{"formula": "GaAl3N4", "sg": "P3m1", "case": "+1.6% uniaxial strain along [0001], other dimensions held", "xc": "DFT-PBEsol", "remark": "without LO-TO splitting", "top optical phonon [cm⁻¹]": 789}
{"formula": "ordered Hf₀.₅Zr₀.₅", "sg": "#187", "case": "(0001)-plane biaxial strain: -3%", "xc": "DFT-PBEsol", "lowest optical phonon at the zone centre (negative if imaginary) [cm⁻¹]": 69.87}
{"formula": "tantalum vanadium molybdenum phosphide Ta₂VMoP₄", "sg": "#6", "case": "uniaxial [010] strain of -1%", "xc": "DFT-PBE", "longest distance from P to its first shell of neighbours [Å]": 2.953, "mean transverse strain [%]": 0.212}
{"formula": "SnGeSi₂O₈", "sg": "#47", "xc": "rigid-ion Morse (force field)", "shear modulus (Hill average) [GPa]": 133.6, "Young's modulus (Hill average) [GPa]": 345.4}
{"formula": "GeHf₃O₈", "sg": "#63", "xc": "MACE-MPA-0 (machine-learned potential)", "energy relative to the Pmmm order [meV/atom]": -13.81}
{"formula": "zirconium disulfide (ZrS₂)", "sg": "#141", "xc": "DFT-PBEsol", "volume [Å³ per atom]": 22.9}
{"formula": "Hg2Zn2S3Se", "sg": "P3m1", "xc": "DFT-PBE", "energy of formation [eV per atom]": -0.43}
{"formula": "Hf4In2CN", "sg": "P-3m1", "xc": "PET-OMat-S (machine-learned potential)", "elastic constant C44 [GPa]": 79.92}
{"formula": "AgS", "sg": "C2/c", "case": "-0.8% biaxial strain in the (001) plane", "xc": "DFT-PBEsol", "volume [Å³ per atom]": 18.9}
{"formula": "strontium copper indium oxide Sr₂Cu₃InO₇", "sg": "#47", "case": "under an applied pressure of 4 GPa", "xc": "DFT-r2SCAN", "density of states within about 0.4 eV of the Fermi level [states/eV per atom]": 0.202}
{"formula": "lanthanum tantalum niobium oxide La₂TaNbO₈", "sg": "#3", "xc": "DFT-PBEsol", "hole mass (harmonic mean over directions) [m_e]": 1.870}
{"formula": "Cd3SeTe2", "sg": "P3m1", "xc": "DFT (LDA)", "volume [Å³ per atom]": 31.1}
{"formula": "indium gallium aluminum phosphide In₂Ga₃AlP₆", "sg": "#8", "xc": "DFT-PBEsol", "hole mass (harmonic mean over directions) [m_e]": 0.277}
{"formula": "ordered Sn₀.₂₅Si₀.₂₅Ge₀.₅", "sg": "#160", "case": "(0001)-plane biaxial strain: -0.8%", "xc": "DFT (LDA)", "volume [Å³ per atom]": 23.9}
{"formula": "Al₆P₅As", "sg": "#146", "xc": "vdW-DF-cx", "volume [Å³ per atom]": 21.4}
{"formula": "KBe₂BO₃F₂", "sg": "#155", "case": "under an applied pressure of 5 GPa", "xc": "DFT-r2SCAN", "hole mass (harmonic mean over directions) [m_e]": 3.068}
{"formula": "gaspéite (nickel carbonate)", "case": "(10-10)-layered antiferromagnetic order", "xc": "DFT-PBEsol", "largest spin moment on one atom [μB]": 1.554, "measured": "NiCO3 (R-3c): ordered moment 1.9 μB (for Ni, at 4.5 K, by neutron diffraction, on a powder)"}
{"formula": "SnPd₄Te₅Se₅", "sg": "#156", "xc": "DFT (LDA)", "calculated band gap [eV]": 0.00}
{"formula": "ordered MgS₀.₅Se₀.₅", "sg": "#115", "case": "uniaxially strained by +1.6% along [001], zero transverse strain", "xc": "PBE0", "calculated band gap [eV]": 4.44}
{"formula": "21R-silicon carbide", "sg": "#160", "case": "+2.25% [0001]/[1-100] shear strain", "xc": "GFN1-xTB (tight binding)", "remark": "doubtful", "mean electron mass [electron masses]": 0.59, "measured": "unstrained SiC (α, P63mc): electron mass 0.6 m_e (averaged effective mass)"}
{"formula": "PtSn₄ intermetallic", "sg": "#68", "case": "(001)-plane biaxial strain: +1.5%", "xc": "DFT (LDA)", "longest distance from Pt to its first shell of neighbours [Å]": 2.792, "strain normal to the (001) plane [%]": -1.133}
{"formula": "BaPtPb", "sg": "P-6m2", "xc": "PET-MAD-S 1.6 (machine-learned potential)", "energy of formation [eV per atom]": -0.73}
{"formula": "InAgSe", "sg": "P4/mmm", "xc": "SevenNet-l3i5 (machine-learned potential)", "elastic constant C11 [GPa]": 44.11, "elastic constant C12 [GPa]": 39.48, "elastic constant C13 [GPa]": 3.94, "elastic constant C33 [GPa]": 31.49, "elastic constant C44 [GPa]": -3.66}
{"formula": "WMoAl10", "sg": "P312", "case": "+2% uniaxial strain along [11-20]", "xc": "EAM (force field)", "energy relative to the unstrained cell [meV/atom]": 1.240, "uniaxial stress, positive in tension [GPa]": 1.099}
{"formula": "titanium aluminide (TiAl)", "sg": "#187", "case": "(0001)-plane biaxial strain: -2%", "xc": "DFT-PBEsol", "lowest optical phonon at the zone centre (negative if imaginary) [cm⁻¹]": 180.0}
{"formula": "Sr₂H₂ClBr", "sg": "#99", "case": "uniaxial [100] strain of +1.6%", "xc": "DFT (LDA)", "volume [Å³ per atom]": 19.2}
{"formula": "silver copper antimonide Ag₂CuSb", "sg": "#25", "xc": "SevenNet-l3i5 (machine-learned potential)", "lowest optical phonon at the zone centre (negative if imaginary) [cm⁻¹]": 26.99}
{"formula": "Hf3Nb2C5", "sg": "R-3m", "case": "+1.6% biaxial strain in the (0001) plane", "xc": "DFT (LDA)", "density of states within about 0.2 eV of the Fermi level [states/eV per atom]": 0.262, "energy relative to the unstrained cell [meV/atom]": 10.71, "mean in-plane stress, positive in tension [GPa]": 9.205}
{"formula": "HgZnO2", "sg": "P3m1", "xc": "DFT-PBE", "density [g/cm³]": 8.239, "mean distance to the nearest neighbour [Å]": 2.062, "lattice constant a [Å]": 3.412, "lattice constant c [Å]": 17.86, "mean distance from the Hg site to its 4 nearest neighbours [Å]": 2.271}
{"formula": "ordered Sn₀.₅Ge₀.₅", "sg": "#186", "xc": "DFT-PBEsol", "density of states at the Fermi level [states/eV per atom]": 0.025, "energy relative to the zinc blende structure [meV/atom]": 14.47}
{"formula": "lithium niobium bismuth oxide Li₂NbBiO₆", "sg": "#148", "case": "+2.25% (0001) biaxial strain, out-of-plane dimension fixed", "xc": "DFT-PBE", "hole mass (harmonic mean over directions) [m_e]": 2.324, "energy relative to the unstrained cell [meV/atom]": 8.589, "mean in-plane stress, positive in tension [GPa]": 5.490}
{"formula": "potassium lanthanum zirconium oxide KLaZr₂O₆", "sg": "#225", "xc": "vdW-DF-C09", "remark": "doubtful: it includes the strain energy of another functional's geometry", "energy relative to the Pmma structure [meV/atom]": 131.2}